Computed values

When gallium(III) phosphate [No. 82] is calculated with PBE, the lowest optical phonon at the zone centre (negative if imaginary) is 137.1 cm⁻¹.

We ran r2SCAN+rVV10 on anatase (titanium(IV) oxide) and found that its volume is 11.4 Å³/atom. Measurements on it find a volume of 11.35 Å³/atom (298 K, diffraction).

When TaNbW2Se8 [No. 187] (under uniaxial strain of -1.5% in the [11-20] direction) is calculated with GFN1-xTB (tight binding), the density of states within about 0.4 eV of the Fermi level is 0.525 states/eV per atom, the energy relative to the unstrained cell is 1.545 meV/atom and the uniaxial stress, positive in tension is -1.752 GPa.

We ran r2SCAN on CdHg3S3Se [Amm2] and found that its calculated band gap is 0.00 eV.

When 2H delafossite copper indium oxide is calculated with PET-OMat-S (machine-learned potential), the lowest optical phonon at the zone centre (negative if imaginary) is 45.79 cm⁻¹.

We ran r2SCAN on Hf2ZrSnO8 [No. 1] (under uniaxial strain of +1.6% in the [001] direction) and found that its energy relative to the unstrained cell is 1.998 meV/atom and its uniaxial stress, positive in tension is 3.548 GPa.

We ran PBE+D3 on rock-salt silver monoiodide and found that its Poisson's ratio (Hill average) is 0.362, its longitudinal speed of sound in a polycrystal is 2.816 km/s, its transverse speed of sound in a polycrystal is 1.311 km/s and its elastic Debye temperature is 145.0 K. When AgI (phase not stated) is measured, the longitudinal speed of sound is 2.29 km/s (298 K), the transverse speed of sound is 0.88 km/s (298 K) and the Debye temperature is 134 K. When AgI (β, P63mc) is measured, the Poisson's ratio is 0.4.

When AuAg2Sn3 [No. 65] is calculated with PBE+D3(BJ), the density of states within about 0.2 eV of the Fermi level is 0.387 states/eV per atom.

When Cs2PtAuO6 [No. 225] is calculated with revPBE, the density of states within about 0.2 eV of the Fermi level is 1.263 states/eV per atom.

When WTa3Se4Te4 [No. 156] (+1.5% [0001] uniaxial strain, lateral dimensions fixed) is calculated with LDA (remark: doubtful), the density of states within about 0.4 eV of the Fermi level is 0.596 states/eV per atom.

When Si6CGe5 [P3m1] (-0.8% biaxial strain in the (0001) plane) is calculated with PBE, the strain normal to the (0001) plane is 0.313 %.

We ran PBE on Dy3Co2PtIn3 [P-62m] and found that its volume is 20.9 Å³/atom.

When cubic dimagnesium germanide (fixed Mg2Si cell) is calculated with r2SCAN, the calculated smallest direct gap is 1.762 eV. In experiments on unstrained Mg2Ge (antifluorite, Fm-3m), the smallest direct gap is 1.64 eV (E0 transition at k = 0, tentative assignment, electroreflectance).

When a freestanding sheet of ZrReSe4 (fixed MoReSe4 cell) is calculated with PBEsol+SOC, the density of states within about 0.2 eV of the Fermi level is 0.668 states/eV per atom.

When bcc titanium is calculated with GFN1-xTB (tight binding), the energy relative to the P6/mmm structure is -21.47 meV/atom.

We ran rev-vdW-DF2 on Pt3S2Se4 [No. 12] (under uniaxial strain of -0.8% in the [010] direction) and found that its density of states within about 0.2 eV of the Fermi level is 0.159 states/eV per atom, its energy relative to the unstrained cell is 0.499 meV/atom and its uniaxial stress, positive in tension is -0.996 GPa.

We ran PBEsol on Cd2STe [P3m1] (-0.75% biaxial strain in the (0001) plane) and found that its lattice constant a is 4.305 Å, its lattice constant c is 7.172 Å, its density is 5.547 g/cm³, its mean distance to the nearest neighbour is 2.586 Å, its shortest distance from Cd to its first shell of neighbours is 2.509 Å and its longest distance from Cd to its first shell of neighbours is 2.801 Å.

We ran optB88-vdW on CoPd3 [P-6m2] (at 2 GPa) and found that its net magnetic moment is 0.65 μB/atom. In the lab, CoPd3 (phase not stated) at ambient pressure shows a saturation moment per atom of 0.84 μB.

We ran MACE-MPA-0 (machine-learned potential) on SnGe2STe2 [Cm] (+2% uniaxial strain along [010], other dimensions held) and found that its energy relative to the unstrained cell is 2.218 meV/atom and its uniaxial stress, positive in tension is 1.253 GPa.

When CoPtNi2 [No. 10] is calculated with PBEsol, the volume is 11.8 Å³/atom.

When PbZrO3 [Pm-3m] (at 5 GPa) is calculated with PET-MAD-S 1.6 (machine-learned potential), the lowest optical phonon at the zone centre (negative if imaginary) is -149.2 cm⁻¹.

We ran revPBE on yttrium orthotantalate [No. 4] and found that its hole mass (harmonic mean over directions) is 1.880 m_e.

When wolfram [No. 229] is calculated with LDA, the elastic constant C44 is 151.2 GPa, the Poisson's ratio (Hill average) is 0.297, the longitudinal speed of sound in a polycrystal is 5.275 km/s, the transverse speed of sound in a polycrystal is 2.834 km/s and the elastic Debye temperature is 377.8 K. As measured, it has a C44 of 151.4 GPa (bcc, single crystal, 298 K), a Poisson's ratio of 0.28 (polycrystal, 295 K), a longitudinal speed of sound of 5320 m/s (293 K), a transverse speed of sound of 2.909 km/s (cubic, 0 K) and a Debye temperature of 310 K (approximate value).

We ran MACE-MPA-0 (machine-learned potential) on Ga3As2Sb [No. 10] and found that its formation energy is -0.01 eV/atom.